Crystal & Space group & Theory & Result & lab value \\
\hline
InAuNiY & F-43m & r2SCAN meta-GGA & electronic density of states at the Fermi level N(E_F) 0.57 per eV per atom & - \\
cubic double perovskite NbYBa2O6 & - & HSE06 hybrid DFT & calculated lowest direct bandgap 4.50 eV; calculated E_g^SOC 4.48 eV & band gap 3.8 eV (powder, diffuse reflectance) \\
Al6VNb & P4/mmm & r2SCAN meta-GGA & occupation n_4d per Nb atom 4.8; Nb 4d-band center vs. E_F (occupied states) -2.26 eV; occupation n_3d per V atom 4.2; V 3d-band center vs. E_F (occupied states) -1.45 eV; occupation n_3p per Al atom 2.1; Al 3p-band center vs. E_F (occupied states) -3.95 eV & - \\
Ga4O3(BO3)2 & C2/m & r2SCAN meta-GGA & occupation n_2p per O atom 4.9; occupied O 2p band center relative to the valence band maximum -2.74 eV & - \\
Ca3Rb4F10 & I4/mmm & r2SCAN + SOC & magnitude of the valence-band spin splitting 0.00 meV; valence-band spin-splitting coefficient α 0.00 eV Å; energy separation of the spin-split conduction bands 0.00 meV; conduction band spin splitting parameter α_c 0.00 eV Å & - \\
ZrTaCu & P4/nmm & r2SCAN meta-GGA & occupation n_4d per Zr atom 3.2; Zr 4d-band center vs. E_F (occupied states) -1.94 eV; occupation n_5d per Ta atom 4.1; Ta 5d-band center vs. E_F (occupied states) -1.64 eV; occupation n_3d per Cu atom 9.7; Cu 3d-band center vs. E_F (occupied states) -3.33 eV & - \\
NbCeO4 & C2/c & r2SCAN+U & occupation n_5d per Ce atom 1.1; occupied Ce 5d band center relative to the valence band maximum -5.53 eV; occupation n_4f per Ce atom 1.2; occupied Ce 4f band center relative to the valence band maximum -0.42 eV; occupation n_4d per Nb atom 2.6; occupied Nb 4d band center relative to the valence band maximum -6.07 eV & - \\
ZnMg2SrSi & I4mm & r2SCAN meta-GGA & reflectance at a wavelength of 450 nm 51 %; reflectance at a wavelength of 550 nm 60 %; reflectance at a wavelength of 633 nm 59 %; reflectance at a wavelength of 650 nm 59 % & - \\